Calculated properties

Crystal  Symmetry  Case  Theory  Result  observed
NiPt  R-3m, #166  -  PBE  cell volume per atom 14 Å³/atom  -
AlBN2  P-4m2, #115  +2% (110) biaxial strain  r²SCAN+D3(BJ)  harmonic mean of the directional hole effective masses 0.687 m0; elastic strain energy 8.740 meV/atom; average in-plane normal stress (+ tensile, − compressive) 9.034 GPa  -
Hf2ZrTiO8  Pm  -2.4% biaxial strain in the (001) plane, other dimensions held  PBEsol  calculated min. direct gap 3.084 eV  -
cubic YH3  -  -  r2SCAN  cell volume per atom 9 Å³/atom  YH3 (P-3c1): volume = 9.57 Å³/atom (diffraction)
MgZn2Te3  P3m1, #156  -  r2SCAN  lattice parameter along the a axis 4.392 angstrom; c-axis length 21.71 angstrom; density ρ 4.924 g/cm^3; average nearest-neighbor distance 2.670 angstrom; minimum first-shell distance around Mg 2.740 angstrom; longest Mg–X distance (X = first-shell neighbor) 2.804 angstrom  -
PtPd2NiGe4  Pm, #6  +0.5% (001) biaxial strain  PET-OMat-S (machine-learned potential)  elastic strain energy 0.420 meV/atom; average in-plane normal stress (+ tensile, − compressive) 0.838 GPa  -
Sb2Se2Te  R-3m, #166  -  LDA  ΔH_f -0.2 eV per atom  -
LaSm  R-3m, #166  -  PBE  density of states within about 0.2 eV of the Fermi energy 4.422 states/eV per atom; ⟨v_F⟩ 1.058 10⁵ m/s; DOS spin polarization near E_F 64.86 %; highest spin magnetic moment among all atomic sites 5.633 μ_B  -
BaSr2MgGe2O8  P-3m1  -4.5% biaxial strain in the (0001) plane, other dimensions held  PBE  average in-plane normal stress (+ tensile, − compressive) -11.60 GPa  -
PbMgSeTe  R3m, #160  -  PET-MAD-S 1.6 (machine-learned potential)  K_0 46 GPa  -
ordered MoS0.5Te1.5  P-3m1, #164  -2.25% (0001) biaxial strain  PBE  calculated electronic band gap 0.0 eV  -
Fe3GaO6  R3, #146  -  mBJ  highest spin magnetic moment among all atomic sites 4.088 μ_B  -
Sm2YCdZn4  R-3m  -2% uniaxial strain along [0001]  PBE  density of states within about 0.2 eV of the Fermi energy 1.827 states/eV per atom; DOS spin polarization near E_F 69.66 %; highest spin magnetic moment among all atomic sites 5.575 μ_B  -
Co2Au  P6_3/mmc, #194  at p = 6 GPa  PBEsol  cell volume per atom 13 Å³/atom  -
palmierite-type Ba3Nb2O8  -  +4.5% [1-100] uniaxial strain, lateral dimensions fixed  MACE-MPA-0 (machine-learned potential)  elastic strain energy 7.628 meV/atom; applied uniaxial stress (σ > 0 for tension) 2.530 GPa  -
Fe2Co2PtNi  Amm2, #38  -1% (001) biaxial strain  PBE  lattice parameter along the a axis 2.858 angstrom; unit cell dimension b 5.596 angstrom; c-axis length 18.19 angstrom; density ρ 11.04 g/cm^3; average nearest-neighbor distance 2.454 angstrom; minimum first-shell distance around Pt 2.657 angstrom  -